DFT results

crystal; space group; system; measured; functional; remark; net moment [μB per atom]
trigonal CrTi₄NbN₆; P3̄m1; uniaxial strain ∥ [0001]: +1%, transverse dimensions constant; -; DFT-PBEsol; -; 0.2
D03 Mn₃Ga; -; biaxially strained by +0.5% in the (001) plane; Mn3Ga (cubic D0_3, Fm-3m): saturation moment per atom = 0.133 μB (film, 300 K, on V-buffered MgO, possible atomic disorder); DFT-PBE; not the ground state; 1.0
cubic Pb₂FeTaO₆; Fm3̄m; at p = 4 GPa; -; DFT (r2SCAN); -; 0.5
RuFeCl6; -; sheet; -; AM05; -; 0.7
SbVBi2I2; P-6m2; on the lattice of SbTaBi2I2; -; PBE+D3(BJ); -; 0.4
Ti2CoSi; F-43m; +2% biaxial strain in the (001) plane; -; DFT (r2SCAN); -; 0.8
corundum-type V2O3; R-3c; +1% uniaxial strain along [1-100]; -; DFT-PBE; -; 0.0
Y2Mn2O7; Fd-3m; spins alternating (001) planes; Y2Mn2O7 (Fd-3m): saturation moment per atom = 0.4818 μB (powder, 5 K, magnetization versus field); LDA+U; -; 0.0
trigonal TaCrMoC₃; P3m1; +2% biaxial strain in (0001), no Poisson relaxation; -; DFT-PBEsol; -; 0.3
Ni; Fm-3m; -; saturation moment per atom = 0.6 μB (bulk); DFT-PBEsol; -; 0.7
trigonal PbVNAs; P3m1; -; -; rev-vdW-DF2; -; 0.3
orthorhombic CrTi₂TaC₄; Cmmm; uniaxial strain ∥ [001]: +2%, transverse dimensions constant; -; DFT-PBE; -; 0.0
rhombohedral Co₂CuAl₂; R3̄m; biaxially strained by -3.6% in the (0001) plane; -; DFT-PBEsol; -; 0.4
cubic PbVO₃; Pm3̄m; at p = 12 GPa; -; DFT-PBE; doubtful; 0.1
monoclinic Mn₂Fe₂Co; Cm; biaxially strained by +1.2% in the (001) plane; -; vdW-DF; doubtful; 0.4
monoclinic MnZnSe₂; Cm; -; -; PBEsol+U; -; 0.0
monoclinic AgCrO₂; C2/m; -3% biaxial strain in (100), no Poisson relaxation; -; DFT-PBEsol; -; 0.0
tetragonal Co₂B; I4/mcm; -; saturation moment per atom = 0.5222 μB (single crystal, easy-axis spontaneous magnetization from Arrott-Belov plots); DFT (r2SCAN); -; 0.9
rhombohedral Sc₂CuO₄; R3m; -; -; DFT (LDA); -; 0.0
hexagonal CrAsBr; P6̄m2; same cell size and shape as MoAsBr; -; DFT-PBEsol; -; 0.8
HfVS4; P21/m; -; -; PBE+U; -; 0.2
orthorhombic Hf₄Zr₃Mn; Pmm2; sheared by +1.12% between the [001] and [010] axes; -; DFT (LDA); -; 0.4
CrS2; P-3m1; +1.6% biaxial strain in the (0001) plane; -; rev-vdW-DF2; -; 0.7
MnS2; Fd-3m; spins ferromagnetic; -; r²SCAN+rVV10; -; 1.0